Calculated properties

LiBa4Ga5Se12 (No. 114), after r2SCAN+rVV10 structural relaxation | r2SCANh | theoretical band gap 3.04 eV
olivine-type BeAl2O4, using the r²SCAN-relaxed structure | HSE06 with spin-orbit coupling | theoretical band gap 8.33 eV [observed: band gap = 9.0 eV (approximate value)]
Tl2BiP2S7 (No. 15) | optB88-vdW | theoretical band gap 1.94 eV
CsOH (No. 36) | HSE06 | theoretical band gap 5.27 eV
orthorhombic SrZrO3 (No. 62), using the r²SCAN-relaxed structure | PBE0 | theoretical band gap 6.08 eV
CsCu2I3 (No. 63) | rVV10 | theoretical band gap 1.57 eV
cubic FeS2, using the r²SCAN-relaxed structure | r2SCANh | theoretical band gap 1.84 eV
LiGaO2 (Pna21), on the r2SCAN structure | B3LYP | theoretical band gap 5.43 eV [observed: band gap = 5.6 eV (orthorhombic)]
PtS (No. 131), using the r²SCAN-relaxed structure | G0W0 from PBE | theoretical band gap 1.29 eV [observed: band gap = 0.64 eV (tetragonal, B17, polycrystal, thermal gap, p-type)]
CsInCl3 (I4/m) | HSEsol | theoretical band gap 2.70 eV [observed: optical gap = 2.9 eV (charge-ordered distorted double perovskite, 300 K, optical absorbance in diamond anvil cell)]
cadmium ferrite (CdFe2O4), geometry: r2SCAN+U | r2SCANh | theoretical band gap 2.83 eV [observed: band gap = 2.3 eV (n-type electrode)]
MgBr2 (No. 164) | BEEF-vdW | theoretical band gap 4.41 eV [observed: band gap = 8.2 eV]
CsYCdSe3 (No. 63) | B3LYP | theoretical band gap 3.30 eV [observed: optical gap = 2.54 eV (for light along the 11.1 Å axis, at an unstated temperature, by optical absorption, on a single crystal)]
PbFeO(BO3) (Pnma) | vdW-DF-cx | theoretical band gap 0.30 eV
δ-MoN (P63mc) | r2SCANh | theoretical band gap 0.00 eV [observed: band gap = 0 eV (a metal, no gap)]
layered LiCoO2, geometry: r2SCAN+U | r2SCAN0 | theoretical band gap 5.66 eV
Gd4GaSbS9 (Aea2) | vdW-DF2 | theoretical band gap 1.15 eV [observed: band gap = 2.41 eV (orthorhombic)]
CrF2 (No. 14) | PBEsol | theoretical band gap 1.26 eV
Ce2O3 (P-3m1) | optB86b-vdW | theoretical band gap 0.00 eV [observed: band gap = 2.4 eV (optical measurement)]
tetragonal TlInTe2 (I4/mcm), on the r2SCAN+rVV10 structure | G0W0 from r2SCAN | theoretical band gap 1.19 eV [observed: band gap = 0.86 eV (indirect)]
EuMg2Sb2 (No. 164) | HSE06+D3 | theoretical band gap 0.97 eV
Ag2In2GeSe6 (No. 9) | PBEsol | theoretical band gap 0.27 eV [observed: optical gap = 1.55 eV (single crystal, 300 K)]
claudetite (As2O3) (No. 14) | B3LYP (remark: it relaxed far from the starting structure) | theoretical band gap 5.97 eV [observed: band gap = 4.0 eV (monoclinic)]
Ba2SmInTe5 (No. 36) | PBE0 (remark: 4f levels left out) | theoretical band gap 2.04 eV
demicheleite-(Cl) (BiSCl) | revPBE (remark: it relaxed far from the starting structure) | theoretical band gap 2.02 eV [observed: band gap = 1.9 eV (powder)]
HgIn2Te4 (I-42m), on the r2SCAN+rVV10 structure | HSE06 | theoretical band gap 1.16 eV [observed: band gap = 0.9 eV (defect stannite, single crystal, 300 K, direct, E perpendicular to c, electroreflectance)]
Nd4InSbS9 (P43212) | r2SCAN+D3 (remark: 4f levels left out) | theoretical band gap 2.57 eV [observed: Nd4InSbS9 (tetragonal): band gap = 2.12 eV]
chalcopyrite CdSiAs2 (No. 122) | MS2 | theoretical band gap 1.31 eV [observed: band gap = 1.55 eV (chalcopyrite, at Γ)]
Ba3V2O8 (No. 166) | PBE+D3 | theoretical band gap 3.73 eV [observed: band gap = 3.8 eV (powder, diffuse reflectance)]
KAg2PS4 (No. 121), using the r²SCAN-relaxed structure | G0W0 from r2SCAN | theoretical band gap 2.53 eV [observed: optical gap = 2.92 eV (at an unstated temperature, from a Tauc plot)]
chalcopyrite ZnSnAs2, after r2SCAN+rVV10 structural relaxation | evGW0 | theoretical band gap 0.74 eV [observed: band gap = 0.7 eV (polycrystal, thermal gap from Arrhenius slope of high-temperature conductivity)]
chalcopyrite AgAlS2 (No. 122), using the r²SCAN-relaxed structure | PBE0 | theoretical band gap 3.85 eV [observed: band gap = 3.19 eV (single crystal, 300 K, thermoreflectance)]